{"compound": "monoclinic MgP2O6", "space_group": "C2/m, no. 12", "system": "on the lattice of MgAs2O6", "method": "DFT (r2SCAN)", "remark": "without LO-TO splitting", "highest Γ-point phonon frequency [cm-1]": 1228}
{"compound": "LiYSe2", "space_group": "P4/mmm", "method": "vdW-DF3-opt1", "remark": "doubtful: the gap is so narrow that the bands may be crossed or inverted", "computed band gap [eV]": 0.1}
{"compound": "SrCaSe6", "space_group": "P-4", "method": "AM05", "volume [Å3/atom]": 24}
{"compound": "triclinic CuAgAl2S2Se2", "space_group": "P1, no. 1", "method": "hybrid DFT (HSE06)", "computed band gap [eV]": 2.6}
{"compound": "TiTaNbC3", "space_group": "P4mm", "method": "PET-OMat-S (machine-learned potential)", "stiffness matrix element C44 [GPa]": 148.2, "Hill-averaged Poisson ratio": 0.241, "polycrystalline P-wave velocity [km/s]": 7.600, "vt (polycrystal) [km/s]": 4.437, "elastic Debye temperature θD [K]": 659.0}
{"compound": "HfTiV2Ge2", "space_group": "I4mm", "method": "hybrid DFT (HSE06)", "volume [Å3/atom]": 16}
{"compound": "tetragonal BaSrLi", "space_group": "I4mm, no. 107", "method": "hybrid DFT (HSE06)", "bulk modulus [GPa]": 10}
{"compound": "CrB-type VB", "space_group": "Cmcm, no. 63", "system": "-2.4% uniaxial strain along [010]", "method": "AM05", "lowest q = 0 optical phonon frequency ν_opt (minus sign if imaginary) [cm-1]": 293.6}
{"compound": "tetragonal K2MoOF5", "space_group": "I4mm, no. 107", "method": "LDA+U+SOC", "computed band gap [eV]": 2.5}
{"compound": "trigonal SrAs2O6", "space_group": "P-31m, no. 162", "method": "SG4", "maximum zone-centre vibrational frequency of the computational cell [cm-1]": 727.6}
{"compound": "K2PdPt2Te4", "space_group": "Fmmm", "method": "DFT (PBEsol)", "remark": "doubtful: the gap is so narrow that the bands may be inverted", "orientationally averaged effective hole mass (harmonic average) [m0]": 0.275}
{"compound": "ZrSn2S2Se4", "space_group": "P3m1", "system": "-1.2% uniaxial strain along [0001]", "method": "r2SCAN+D3(BJ)", "lowest q = 0 optical phonon frequency ν_opt (minus sign if imaginary) [cm-1]": 21.85}
{"compound": "NaSe", "space_group": "R3m", "method": "HSEsol", "computed band gap [eV]": 1.3}
{"compound": "trigonal NbMo3S4Se2Te2", "space_group": "P3m1, no. 156", "method": "TASK", "density of states within about 0.4 eV of the Fermi energy [states/eV per atom]": 0.371}
{"compound": "cubic Au2Sb", "space_group": "Fm-3m, no. 225", "method": "SevenNet-l3i5 (machine-learned potential)", "E_f [eV/atom]": 0.1}
{"compound": "monoclinic ZnCdSn3O8", "space_group": "Cm, no. 8", "method": "SOGGA", "CBM effective mass [m0]": 0.22}
{"compound": "tetragonal SnSi5", "space_group": "I-4m2, no. 119", "system": "at 1.5 GPa", "method": "DFT (r2SCAN)", "lowest q = 0 optical phonon frequency ν_opt (minus sign if imaginary) [cm-1]": 90.67, "mean phonon thermal conductivity κph at a temperature of 300 K [W/m·K]": 50.09, "basal-plane (⊥ c) lattice thermal conductivity at T = 300 K [W/m·K]": 58.24, "lattice thermal conductivity (κxx + κyy + κzz)/3 at 300 K with one isotope per element [W/m·K]": 54.83}
{"compound": "rhombohedral InGaY2N4", "space_group": "R3m, no. 160", "system": "+3.6% uniaxial strain along [11-20]", "method": "PET-OMAD-S+D3(BJ) (machine-learned potential)", "volume [Å3/atom]": 15}
{"compound": "tetragonal HfTiMoCo", "space_group": "P4mm, no. 99", "method": "DFT (PBEsol)", "stiffness matrix element C12 [GPa]": 171.4, "stiffness matrix element C13 [GPa]": 117.1, "stiffness matrix element C33 [GPa]": 281.2, "stiffness matrix element C44 [GPa]": 54.69, "largest local magnetic moment (spin contribution) [μB]": 0.210, "Hill-averaged Poisson ratio": 0.356}
{"compound": "Zn5S2Te3", "space_group": "R3m", "method": "HSEsol", "computed band gap [eV]": 1.2}
{"compound": "ε-Fe3N", "method": "DFT (r2SCAN)", "volume [Å3/atom]": 10, "expt.": "volume = 10.58 Å³/atom (diffraction)"}
{"compound": "beta-cristobalite SiO2", "space_group": "I-42d, no. 122", "system": "+1% uniaxial strain along [100]", "method": "DFT (PBEsol)", "E(ε) − E(0) [meV atom⁻¹]": 0.206, "uniaxial stress (+ tensile, − compressive) [GPa]": 0.598}
{"compound": "monoclinic Pb4Hg2S3Se3", "space_group": "C2/m, no. 12", "method": "WC", "density of states within about 0.4 eV of the Fermi energy [states/eV per atom]": 0.155}
{"compound": "Nb2RuNiSn2", "space_group": "I-42d", "method": "PET-OMat-S (machine-learned potential)", "lowest q = 0 optical phonon frequency ν_opt (minus sign if imaginary) [cm-1]": 85.42}
{"compound": "tetragonal TaZnAg", "space_group": "P4/nmm, no. 129", "system": "on the lattice of TaAuAg", "method": "HSE12", "computed band gap [eV]": 0.0}
{"compound": "tetragonal Na2InGaS4", "space_group": "I-4, no. 82", "method": "r2SCAN+D3(BJ)", "E_f [eV/atom]": -1.2}
{"compound": "orthorhombic La3In2", "space_group": "Immm, no. 71", "method": "SG4", "computed band gap [eV]": 0.0}
{"compound": "tetragonal SiGe3S8", "space_group": "I-42m, no. 121", "method": "HSE06+D3(BJ)", "computed band gap [eV]": 2.3}
{"compound": "rhombohedral In2Al5As6Sb", "space_group": "R3m, no. 160", "system": "-2.25% biaxial strain in the (0001) plane", "method": "MACE-MPA-0+D3(BJ) (machine-learned potential)", "lowest q = 0 optical phonon frequency ν_opt (minus sign if imaginary) [cm-1]": 25.97}
{"compound": "Ga7As4Sb3", "space_group": "R3m", "system": "at 4 GPa", "method": "DFT (r2SCAN)", "remark": "without LO-TO splitting", "highest Γ-point phonon frequency [cm-1]": 281}
{"compound": "orthorhombic SrLaNaSSe2", "space_group": "Cmcm, no. 63", "method": "hybrid DFT (HSE06)", "E_f [eV/atom]": -1.9}
{"compound": "tetragonal Ga2Se2Te", "space_group": "I4_1md, no. 109", "system": "-2% uniaxial strain along [001]", "method": "PET-OMAD-S (machine-learned potential)", "volume [Å3/atom]": 28, "expt.": "unstrained Ga2Se2Te (I41md): volume = 28.26 Å³/atom (diffraction)"}